BaAu2P4 (Fddd): calculated and measured properties

### Volume
| source | value | notes |
|---|---|---|
| lab | 22.54 Å³/atom | 293 K, diffraction |
| HISS | 23.35 Å³/atom | calculated |
| PET-OMAD-S (machine-learned potential) | 22.05 Å³/atom | calculated |
| DFT (r2SCAN) | 23.31 Å³/atom | calculated |
| PET-MAD-S 1.6 (machine-learned potential) | 23.4 Å³/atom | calculated |
| hybrid DFT (HSE06) | 23.41 Å³/atom | calculated |
| DFT (PBEsol) | 21.9 Å³/atom | calculated |
| MACE-MPA-0 (machine-learned potential) | 23.57 Å³/atom | calculated |
| r2SCAN+rVV10 | 22.65 Å³/atom | calculated |
| DFT (PBE) | 23.7 Å³/atom | calculated |
| N12 | 22.42 Å³/atom | calculated |